DFT results

ZrVGe (P4/nmm) was studied in GGA-PBEsol, where its V/N equals 16.4 A^3/atom.
Within mBEEF, intermetallic TiTaNbIr (F4̄3m) is found to have a V/N of 15.7 A^3/atom.
Within r2SCAN+rVV10, the cadmium tin oxide CdSnO₃ (Cmcm) is found to have a V/N of 11.9 A^3/atom.
Within DFT-LDA, GaGeInTe₃ (I4mm) (+2% isotropic strain within the (100) plane) is found to have a V/N of 26.8 A^3/atom.
Within HSE, ordered Ta₀.₅Nb₀.₅Au₅ (C2/m) is found to have a V/N of 17.6 A^3/atom.
Within CHGNet 0.3.0 (machine-learned potential), AsB₅PSb₃ (R3m) (+0.75% isotropic strain within the (101̄0) plane) is found to have a V/N of 16.0 A^3/atom.
Within r²SCAN, Pb₇S₅Se₂ (R3m) is found to have a V/N of 29.9 A^3/atom.
Within PET-OMAD-S (machine-learned potential), intermetallic Pt₂CuAl (I4/mmm) is found to have a V/N of 13.6 A^3/atom.
Within MACE-MPA-0 (machine-learned potential), the tungsten ruthenium nitride W₅RuN₆ (P6̄m2) is found to have a V/N of 9.9 A^3/atom.
intermetallic ZrAuGa (P6̄m2) was studied in rev-vdW-DF2, where its V/N equals 18.4 A^3/atom.
Within GGA-PBEsol, Ge₂LaO₈Ta (I4̄m2) is found to have a V/N of 12.6 A^3/atom.
Within PET-OMat-S (machine-learned potential), ordered InP₀.₂₅As₀.₂₅Sb₀.₅ (P3m1) is found to have a V/N of 32.3 A^3/atom.
Within PET-OMat-S (machine-learned potential), ordered Zr₀.₅Ti₀.₅Ta₂Mo₃ (C2/m) is found to have a V/N of 17.0 A^3/atom.
Within r²SCAN, the zirconium tin oxide ZrSnO₄ (Cmmm) is found to have a V/N of 12.5 A^3/atom.
intermetallic CaZnAl (Imma) was studied in r2SCAN+SOC, where its V/N equals 20.2 A^3/atom.
Within DFT-LDA, B2 YZn (Pm-3m) (at 1 GPa) is found to have a V/N of 20.6 A^3/atom. Experimentally, YZn (Pm-3m) at ambient pressure has a volume of 22.56 Å³/atom (diffraction).
LiPd2Sn (Fm-3m) was studied in DFT-LDA, where its V/N equals 14.9 A^3/atom. Experiment gives LiPd2Sn (Fm-3m) a volume of 15.36 Å³/atom (diffraction).
Within PET-MAD-S 1.6 (machine-learned potential), chalcopyrite AgAlS₂ is found to have a V/N of 21.3 A^3/atom. In experiments on AgAlS2 (I-42d), the volume is 20.80 Å³/atom (diffraction).
the cesium lithium zinc fluoride CsLiZnF₆ (P312) was studied in PET-MAD-S 1.6 (machine-learned potential), where its V/N equals 16.6 A^3/atom.
Within HSE12s, C16 NiZr₂ is found to have a V/N of 18.3 A^3/atom. Measurements on it find a volume of 18.32 Å³/atom (diffraction).
Within PET-OMat-S (machine-learned potential), Cu2SiO4 (I-42d) (-0.8% biaxial strain in the (001) plane) is found to have a V/N of 11.5 A^3/atom.
NbV2C (Cmcm) was studied in HSE, where its V/N equals 11.7 A^3/atom.
Within r²SCAN, CaPt2Sn (P4/mmm) is found to have a V/N of 19.1 A^3/atom.
the cadmium lead oxide CdPbO₃ (R3̄) was studied in GGA-PBEsol, where its V/N equals 13.9 A^3/atom.